Task: estimate the LDA result for Mo1 S1 Se1 Te2 V1 (space group P3m1).
Answer: computed energy gap 0.0 eV

Task: estimate the revPBE result for Co1 Sn2 (space group I4/mcm) (+3% equibiaxial strain in (001)).
Answer: computed energy gap 0.0 eV

Task: estimate the r2SCAN+rVV10 result for Pt1 S1 Se1 (space group P-1).
Answer: computed energy gap 0.0 eV

Q: What does PBEsol give for NaCl-type LiH (-2% equibiaxial strain in (111))?
A: The computed energy gap is 2.7 eV.

Task: estimate the PBEsol result for ordered PbSe0.6Te0.4 (space group C2/m) (+1% equibiaxial strain in (001)).
Answer: computed energy gap 0.3 eV

Q: What does PBE give for C1 Si1 Ta2 (space group Pmm2) (in the Hf2CSi lattice)?
A: The computed energy gap is 0.0 eV.

Task: estimate the WC result for Pb3C2Ge (space group P3m1) (at 1 GPa).
Answer: computed energy gap 0.0 eV

Task: estimate the PBE result for a 2D sheet of ordered W0.5Mo0.5S2 (in-plane uniaxial ε = +3%, ⊥ shortest lattice translation, other dimensions kept constant).
Answer: computed energy gap 1.6 eV

Task: estimate the PBEsol result for ordered BaS0.5Te0.5 (space group R-3m).
Answer: computed energy gap 1.4 eV

Q: What does LDA give for Ge1 Ir1 Pd1 Si1 (space group Pm) (+2.4% equibiaxial strain in (100))?
A: The computed energy gap is 0.0 eV.

Task: estimate the PBEsol+U result for Fe1 O3 Y1 (space group R3c).
Answer: computed energy gap 2.7 eV
Measurements on Fe1 O3 Y1 (Pnma) find a band gap of 2.6 eV (n-type).

Q: What does r2SCAN give for S2 Se1 Zn3 (space group Cm) (uniaxial [100] strain of -1.6%)?
A: The computed energy gap is 2.4 eV.

Task: estimate the LDA result for Co2AlGa (space group Fm-3m).
Answer: computed energy gap 0.0 eV

Task: estimate the PBEsol result for Y2O2Se (space group P-3m1) (on the lattice of La2O2Se).
Answer: computed energy gap 1.7 eV

Task: estimate the PBEsol result for ordered In0.5Ga0.5P0.5As0.5 (space group P3m1) (uniaxial [0001] strain of -2%).
Answer: computed energy gap 0.1 eV

Q: What does PBE0@PBE give for ordered SrHf0.5Zr0.5O3 (space group P4/mmm) (pressure: 4 GPa)?
A: The computed energy gap is 6.1 eV.

Q: What does HSE06@PBE give for BaSrZr2O6 (space group Pmm2) (-1% uniaxial strain along [100])?
A: The computed energy gap is 5.2 eV.

Task: estimate the PBEsol result for Ir1 K1 La1 O4 (space group I4mm) (+0.75% equibiaxial strain in (110)).
Answer: computed energy gap 0.0 eV

Q: What does PBE0@PBE give for Al1 Ga2 P3 (space group P3m1)?
A: The computed energy gap is 2.9 eV.

Q: What does GW (G0W0@PBE) give for ordered Cd0.5Hg0.5BrI (space group P-4m2) (+3% equibiaxial strain in (001))?
A: The computed energy gap is 2.3 eV.

Q: What does PBEsol give for O4 Ta1 Y1 (space group P-4m2)?
A: The computed energy gap is 2.3 eV.
In experiments on O4 Ta1 Y1 (phase not stated), the optical gap is 5.0 eV (luminescence excitation spectrum).

Task: estimate the HSE03 result for Al5 As2 N1 P2 (space group R3m) (in the Ga5NP2As2 lattice).
Answer: computed energy gap 0.6 eV

Task: estimate the HSE06@PBE result for cubic perovskite PbSnO3 (space group Pm-3m).
Answer: computed energy gap 2.8 eV
In experiments on PbSnO3 (Fd-3m), the band gap is 2.8 eV (powder, UV-vis diffuse reflectance).

Task: estimate the HSE06+D3(BJ) result for ordered Al0.25In0.75P0.25As0.75 (space group Pm) (pressure: 3 GPa).
Answer: computed energy gap 1.3 eV